{"formula": "monoclinic ordered Hf0.25Zr0.5Ti0.25O2", "sg": "P2, No. 3", "case": "at 3 GPa", "xc": "PBEsol", "remark": "doubtful", "harmonic mean of the directional hole effective masses [m_0]": 2.735}
{"formula": "SnCu", "sg": "R-3m", "xc": "PBE", "volume per atom [Å3/atom]": 19.9, "measured": "SnCu (P63/mmc): volume 19.33 Å³/atom (diffraction)"}
{"formula": "AlNbO4", "sg": "P21/c", "case": "at 6 GPa", "xc": "PBEsol", "maximum first-shell O–neighbour separation r_max [angstrom]": 2.017, "volume change [%]": -2.254}
{"formula": "tetragonal MgLa2O4", "sg": "I4/mmm, No. 139", "case": "+0.75% shear strain between [110] and [001]", "xc": "LDA", "remark": "doubtful", "harmonic mean of the directional hole effective masses [m_0]": 1.789}
{"formula": "tetragonal Ba2TiPbO6", "sg": "P4/mmm, No. 123", "case": "at 10 GPa", "xc": "PBE", "unit-cell edge length a [angstrom]": 4.103, "c-axis lattice parameter [angstrom]": 8.158, "theoretical density [g/cm3]": 7.565, "average nearest-neighbor distance [angstrom]": 2.163, "shortest Pb–neighbor distance in the first coordination shell [angstrom]": 2.052, "maximum first-shell Pb–neighbour separation r_max [angstrom]": 2.173}
{"formula": "cubic KCdF3", "sg": "Pm-3m, No. 221", "xc": "WC", "Poisson's ratio (Voigt–Reuss–Hill average)": 0.341, "v_L (polycrystal) [km s⁻¹]": 4.723, "polycrystalline transverse sound velocity [km s⁻¹]": 2.321, "Θ_D (elastic) [K]": 301.7}
{"formula": "rhombohedral Hf3WC4", "sg": "R-3m, No. 166", "case": "-1.2% biaxial strain in the (11-20) plane", "xc": "PBE", "c-axis lattice parameter [angstrom]": 31.27, "theoretical density [g/cm3]": 13.59, "average nearest-neighbor distance [angstrom]": 2.245, "shortest C–neighbor distance in the first coordination shell [angstrom]": 2.196, "maximum first-shell C–neighbour separation r_max [angstrom]": 2.304, "strain perpendicular to the (11-20) plane [%]": 0.664}
{"formula": "PbTiO4", "sg": "Cmmm", "case": "+1.2% biaxial strain in the (001) plane", "xc": "PBEsol", "theoretical min. direct gap [eV]": 0.846}
{"formula": "tetragonal GeO2", "case": "+0.8% uniaxial strain along [100]", "xc": "PBEsol", "c-axis lattice parameter [angstrom]": 2.883, "theoretical density [g/cm3]": 6.127, "average nearest-neighbor distance [angstrom]": 1.885, "shortest Ge–neighbor distance in the first coordination shell [angstrom]": 1.885, "maximum first-shell Ge–neighbour separation r_max [angstrom]": 1.922, "average strain perpendicular to the loading direction [%]": -0.262, "measured": "unstrained GeO2 (P42/mnm): a = 4.395, c = 2.86 Å (X-ray diffraction); unstrained GeO2 (tetragonal, P42/mnm): density 6.28 g/cm³ (single crystal)"}
{"formula": "tetragonal LiMnPO4", "sg": "I-4, No. 82", "xc": "SCAN", "maximum local spin moment [Bohr magnetons]": 4.511, "measured": "LiMnPO4 (olivine, Pnma): ordered moment 5.2 μB (for Mn, neutron diffraction)"}
{"formula": "LiSbSe2", "sg": "P3m1", "xc": "MACE-MPA-0 (machine-learned potential)", "volume per atom [Å3/atom]": 29.5}
{"formula": "cubic Co4N", "sg": "Pm-3m, No. 221", "xc": "SevenNet-l3i5 (machine-learned potential)", "v_L (polycrystal) [km s⁻¹]": 5.760, "polycrystalline transverse sound velocity [km s⁻¹]": 2.408, "Θ_D (elastic) [K]": 372.1}